Calculated properties

We ran PBE on K4MnAsCl3 (P4/nmm) and found that its crystallographic density D_x is 2.41 g/cm3 and its crystal binding energy relative to isolated atoms is 2.99 eV atom⁻¹.
When LaThTaO6 (Cmc21) is calculated with PBEsol, harmonic, the lowest zone-centre optic phonon wavenumber calculated with PBEsol (negative when imaginary) is 41 cm⁻¹, the PBEsol maximum zone-center phonon frequency without the nonanalytic term is 862 cm⁻¹, the min ω_ph(q) over cell-doubling q (PBEsol, < 0 if imaginary) is -52 cm⁻¹, the largest imaginary phonon frequency from PBEsol (shown as negative, 0 if none) is -52 cm⁻¹ and the ω_max (PBEsol phonons) is 907 cm⁻¹.
When wurtzite CuCl is calculated with r²SCAN, the mean atomic volume is 19.2 A^3/atom. Experiment gives CuCl (P63mc) a volume of 21.25 Å³/atom (diffraction).
When the barium europium telluride Ba6EuTe7 (R-3) is calculated with PBE, the formation energy from the elements is -1.79 eV atom⁻¹.
When the silver fluoride AgF3 (P6_122) is calculated with DD-r²SCANH with spin-orbit coupling, the theoretical energy gap is 2.08 eV.
We ran r²SCAN+U on the rubidium iron oxide Rb2FeO3 (C2/m) and found that its mean atomic volume is 19.3 A^3/atom.
When RbBSe3 (P2_1/c) is calculated with r²SCAN+rVV10, the formation energy from the elements is -0.67 eV atom⁻¹.
We ran HSE06 on the iron oxide Fe3O4 (C2/m) and found that its Heyd–Scuseria–Ernzerhof (HSE06) energy gap E_g is 0.71 eV.